Calculated properties

Ti4C2AsP (P-6m2) was studied in r2SCAN-L, where its average volume per atom equals 13.0 Å^3/atom.
TiZrSb (I4/mmm) was studied in HSEsol, where its average volume per atom equals 20.2 Å^3/atom.
Within PBEsol, TiNbVW (F4̄3m) (at 1.5 GPa) is found to have an average volume per atom of 15.4 Å^3/atom.
Pb₆CdSTe₆ (R3m) (+0.75% equibiaxial strain in (0001)) was studied in MACE-MPA-0 (machine-learned potential), where its average volume per atom equals 33.4 Å^3/atom.
Ca₆InGaO₂ (Fm3̄m) was studied in r2SCAN+SOC, where its average volume per atom equals 22.3 Å^3/atom.
Within LDA, Ca6MgCd3Ga2 (I4mm) is found to have an average volume per atom of 25.2 Å^3/atom.
Zr₅VAu₂ (P4̄m2) was studied in r2SCAN+D3(BJ) (remark: not the ground state), where its average volume per atom equals 19.7 Å^3/atom.
Measurements on P (Cmce) find a volume of 19.03 Å³/atom (293 K, diffraction). P (phosphorus) (P2/m) was studied in HSE06+D3(BJ), where its average volume per atom equals 18.1 Å^3/atom.
GaAl₄P₂As₃ (I4̄m2) was studied in B3LYP, where its average volume per atom equals 22.5 Å^3/atom.
Al₅Bi₃Se₃ (Pmm2) was studied in SevenNet-l3i5 (machine-learned potential), where its average volume per atom equals 31.1 Å^3/atom.
Within PBEsol, MoNiAl₂ (Fm3̄m) (+2% equibiaxial strain in (001)) is found to have an average volume per atom of 13.6 Å^3/atom.
Within Tersoff (force field), zinc-blende SiGe (F-43m) (+1% uniaxial strain along [110]) is found to have an average volume per atom of 21.4 Å^3/atom.